Crystal, Symmetry, Case, Method, Calculated band gap [eV], experiment
Pb3S2I2, -, "(110)-oriented slab, about 12 Å thick (on the ordered crystal's own axes), with Sn for the outermost Pb", GGA-PBEsol, 1.77, -
RhTaO4, P2/c, "(001) surface, 10.2 Å film", HSE12s, 2.35, -
monoclinic GaAlPdLaGe, "C2, No. 5", -, r²SCAN, 0.00, -
Zr3Au3Cu2, P-62m, -, HSE06, 0.00, -
CuPd3Ba3, -, "(001)-oriented slab, about 15 Å thick (on the ordered crystal's own axes)", optB88-vdW, 0.00, -
rhombohedral Ga4Ru4CaSr7, "R3m, No. 160", -, GGA-PBEsol, 0.00, -
orthorhombic Ta2MgSe3S, "Pmn21, No. 31", -, HSE06, 0.72, -
rhombohedral Zn2AgBa, "R-3m, No. 166", "(11-20) surface, 6.7 Å film", r²SCAN, 0.00, -
trigonal Nb2CSSe, "P3m1, No. 156", "two-dimensional crystal, 3 layers", rVV10, 0.00, -
weissbergite (TlSbS2), P-1, -, GGA-PBEsol, 1.05, "band gap 1.54 eV (300 K, indirect, electroabsorption)"
tetragonal CdSe, "P42/mnm, No. 136", -, B1WC, 1.58, CdSe (P63mc): band gap 1.7 eV (300 K)
orthorhombic ZnPdSr, "Pnma, No. 62", -, HSE06, 0.00, -
rhombohedral ScLuB2O6, "R-3, No. 148", -, r²SCAN, 5.03, -
monoclinic Ga5N3As2, "C2, No. 5", -, PBE0, 2.09, -
hexagonal AlYMg, "P63/mmc, No. 194", "(10-10) surface, 4.4 Å film", GGA-PBEsol, 0.00, -
monoclinic Cd2MgTe3, "Cc, No. 9", "(010) surface, 13.7 Å film", GGA-PBEsol, 1.60, -
monoclinic BiRhSr, "P21/m, No. 11", "(010) surface, 11.3 Å film", r²SCAN, 0.00, -
monoclinic Ge8S3Se3Te2, "Cm, No. 8", "two-dimensional crystal, 2 layers", HISS, 1.48, -
monoclinic HgCdTe2, "P21/c, No. 14", "two-dimensional crystal, 3 layers", HSE06+D3(BJ), 1.40, -
tetragonal W2Ti, "I4/mmm, No. 139", "(001) surface, 4.7 Å film", HSE06, 0.00, -
Mg4AlSn, P4/mmm, -, MS-B86bl, 0.00, -
tetragonal Cu2AuMg, "I4/mmm, No. 139", -, r²SCAN, 0.00, -
IrGeSe, -, "(001)-oriented slab, about 14 Å thick (on the ordered crystal's own axes)", rev-vdW-DF2, 0.00, -
monoclinic NiCo4Ir, "C2, No. 5", -, GGA-PBEsol, 0.00, -
alpha-quartz SiO2, "P3221, No. 154", "(0001) surface, 5.5 Å film", r²SCAN, 4.22, "bulk SiO2 (quartz, P3121): band gap 9.0 eV (approximate)"
hexagonal Ir3Mn, "P-6m2, No. 187", -, r2SCAN+SOC, 0.00, -
orthorhombic ZrSc2N3, "Immm, No. 71", -, HSE12s, 0.00, -
orthorhombic MoNbSe3Te, "Pmn21, No. 31", "two-dimensional crystal, 1 layer", HISS, 0.00, -
triclinic SnBa4Ge3O12, "P1, No. 1", -, HSE06, 4.69, -
BiNO4, Aem2, -, SG4, 2.73, -
tetragonal PbSr4Se5, "I4/m, No. 87", "(100) surface, 14.7 Å film", HISS+SOC, 2.12, -
Li2CdSiS4, I-4, "(100) surface, 14.0 Å film", HSE06, 3.78, bulk Li2CdSiS4 (Pmn21): band gap 3.76 eV